Simulation summary

Na₂MgZrSeS₃ (No. 1) was studied in DFT (PBEsol), where its volume equals 20.5 Å³/atom.

TaWCSi (No. 160) was studied in SOGGA11, where its volume equals 14.0 Å³/atom.

Pb₅CdSe₃Te₃ (No. 156) (biaxial ε∥ = -3%, (112̄0) plane) was studied in PET-MAD-S 1.6 (machine-learned potential), where its volume equals 30.3 Å³/atom.

Within rev-vdW-DF2, CO2 (Pbcn) is found to have a volume of 14.6 Å³/atom. Experiment gives CO2 (Pa-3) a volume of 14.82 Å³/atom (150 K, diffraction).

Within DFT (r2SCAN), YSc₂Pd₃ (No. 123) (biaxial ε∥ = -1.6%, (001) plane) is found to have a volume of 18.7 Å³/atom.

Within SevenNet-0 (machine-learned potential), TaSi₃C₄ (No. 38) is found to have a volume of 11.4 Å³/atom.

Within hybrid DFT (HSE06), Ca2NiPdO6 (R3) is found to have a volume of 11.8 Å³/atom.

1T-NbSe₂ ([112̄0] axis strained uniaxially by +1.2%) was studied in rVV10, where its volume equals 22.8 Å³/atom. Experiment gives unstrained NbSe2 (P-6m2) a volume of 22.24 Å³/atom (diffraction).

Hf₂TiNiSi₄ (No. 25) was studied in DFT (PBEsol), where its volume equals 15.1 Å³/atom.

spinel ZnGa₂O₄ (biaxial ε∥ = +1%, (001) plane) was studied in GFN1-xTB (tight binding), where its volume equals 11.8 Å³/atom.

Within GFN1-xTB (tight binding), 1T-NbS₂ (No. 164) ([11̄00] axis strained uniaxially by -2.4%) is found to have a volume of 15.1 Å³/atom.

Within rSCAN, Pb4Ge3Sn (Amm2) (at 1 GPa) is found to have a volume of 32.8 Å³/atom.

Sc2Hf5ZrN8 (I4/mmm) (-2% biaxial strain in the (110) plane) was studied in DFT (r2SCAN), where its volume equals 11.1 Å³/atom.

L10 MnNi (P4/mmm) was studied in DFT (r2SCAN), where its volume equals 12.0 Å³/atom. Experiment gives MnNi (P4/mmm) a volume of 11.89 Å³/atom (diffraction).

Within PBE+U, SrAgCoF₆ (No. 9) is found to have a volume of 16.0 Å³/atom.

Ru₃ZnSn₂ (No. 123) (at a pressure of 9 GPa) was studied in MACE-MPA-0 (machine-learned potential), where its volume equals 15.1 Å³/atom.

In₂AsBi (No. 122) was studied in DFT (PBEsol), where its volume equals 32.4 Å³/atom.

Ba2Ag4CuGe3 (P-4m2) was studied in SCAN, where its volume equals 22.2 Å³/atom.

Sc₂O₃ (No. 167) was studied in rigid-ion Morse (force field), where its volume equals 11.7 Å³/atom. As measured, Sc2O3 (Ia-3) has a volume of 11.80 Å³/atom (diffraction).

Within DFT (r2SCAN), Ba2Mg6SnSi2 (Cm) is found to have a volume of 27.1 Å³/atom.

Within CHGNet 0.3.0 (machine-learned potential), A15 V₃Au ([110] axis strained uniaxially by -1%) is found to have a volume of 14.5 Å³/atom. Measurements on unstrained V3Au (Pm-3m) find a volume of 15.57 Å³/atom (diffraction).

CoCu₄Al₂ (No. 107) was studied in DFT (PBEsol), where its volume equals 12.3 Å³/atom.

MgSn₅O₆ (No. 99) (biaxial ε∥ = -1%, (001) plane) was studied in r²SCAN+D3(BJ), where its volume equals 17.1 Å³/atom.

Within DFT (r2SCAN), RuNi₅ (No. 38) (remark: doubtful) is found to have a volume of 11.2 Å³/atom.

Within DFT (PBEsol), Mg₃CuN (No. 221) is found to have a volume of 14.8 Å³/atom.

Zr₂GaC MAX phase was studied in DFT (r2SCAN), where its volume equals 17.0 Å³/atom.

Within WC, VFe₂Al (No. 123) is found to have a volume of 11.4 Å³/atom.

RuPd₃Ni₂Si₃ (No. 38) was studied in PET-OMat-S (machine-learned potential), where its volume equals 13.2 Å³/atom.

UCoP2 (P4/nmm) was studied in DFT (PBEsol), where its volume equals 15.1 Å³/atom.

Within DFT (PBEsol), MgCd₃Zn₆S₁₀ (No. 6) is found to have a volume of 21.1 Å³/atom.

AlBNSb (No. 156) (at a pressure of 4 GPa) was studied in rev-vdW-DF2, where its volume equals 14.4 Å³/atom.

C12H8AgN5O3 (C2) was studied in r²SCAN+D3(BJ)-ATM, where its volume equals 10.8 Å³/atom. When C12H8AgN5O3 (C2) is measured, the volume is 11.46 Å³/atom (293 K, diffraction).